formula; space group; case; functional; remark; result; experiment
rubidium hexachlorotellurate; I4/m; tellurium-site indium, on 1 of 4 sublattice sites; DD-RSH-CAM; doubtful: the k-mesh, or the interpolation on it, may be too coarse; theoretical widest DOS gap near the Fermi level EF 3.113 eV; undoped Rb2TeCl6 (Fm-3m): optical gap 2.38 eV (300 K, diffuse reflectance)
monoclinic wolframite scandium niobate; -; scandium-site zinc, on 1 of 8 sublattice sites; SevenNet-l3i5 (machine-learned potential); -; energy of substitution 6.44 eV; -
MgCd2ZnTe4; P1; Ag substituting for Mg, 1 in 4; PET-OMat-S+D3(BJ) (machine-learned potential); -; energy of substitution 1.81 eV; -
Ca₃Ag₃As₂Sb; P-62m; -; r2SCAN; -; V/N 22.4 Å³/atom; -
Sc₂Pt₃CuSi₄ (scandium platinum copper silicide); P-4m2; neutral platinum vacancy (12-fold site), 40 atoms per supercell; PBEsol; -; DOS within ~0.4 eV of EF 0.450 states/eV per atom; -
Sc₆CN₂; C2/m; -; HSEsol; -; DOS within ~0.2 eV of EF 0.445 states/eV per atom; -
Cs3RbAg2P2; Pm; -; PBE0; -; "theoretical widest DOS gap near the Fermi level EF 2.334 eV; theoretical occupied-unoccupied gap 2.334 eV"; -
YCu₂BiO₂Se₂; P4mm; -; DD-PBE0; -; "theoretical widest DOS gap near the Fermi level EF 1.131 eV; theoretical occupied-unoccupied gap 1.131 eV"; -